formula  space group  case  theory  remark  result  experiment
Al₃CrMg₂S₈  R3̄m, No. 166  -  TPSSh  -  calculated widest gap near the Fermi level 2.381 eV; calculated gap between filled and empty levels 2.381 eV; largest spin moment on one atom 2.968 μB  -
KH2N  P21212  neutral N vacancy, 32-atom cell  HSE06  doubtful: the moment doesn't fit the electron count, so bands are partly filled on this k-mesh  calculated widest gap near the Fermi level 2.873 eV; calculated gap between filled and empty levels 0.000 eV; net spin moment of the cell 0.750 μB; largest spin moment on one atom 0.020 μB  -
post-perovskite sodium zinc fluoride  -  -  HSE06  -  calculated widest gap near the Fermi level 6.683 eV; calculated gap between filled and empty levels 6.683 eV  -
AgCd2GaS4  Pmn21  Ni substituting for Ga, 1 in 4  r2SCAN+rVV10  doubtful  calculated widest gap near the Fermi level 0.675 eV  undoped AgCd2GaS4 (Pmn21): band gap 2.28 eV (single crystal, 297 K, optical absorption edge)
ZnIn2GeO6  R3  neutral He interstitial, 40-atom cell  HSE06  -  calculated widest gap near the Fermi level 3.354 eV; calculated gap between filled and empty levels 3.354 eV  -
C₂N₄Si  Pn3̄m, No. 224  -  PBE0  doubtful: the step to a band edge, which was taken from another method's bands, may not hold here  calculated widest gap near the Fermi level 6.170 eV; calculated gap between filled and empty levels 6.170 eV  -
Ag₂HgS₃SnTe  Cm, No. 8  neutral V_Sn, periodic cell with 32 atoms  r2SCAN50  -  calculated widest gap near the Fermi level 3.406 eV; calculated gap between filled and empty levels 3.406 eV  -
AlIn₃N₄  Pmn2₁, No. 31  -  HSE06  -  calculated widest gap near the Fermi level 1.342 eV; calculated gap between filled and empty levels 1.342 eV  -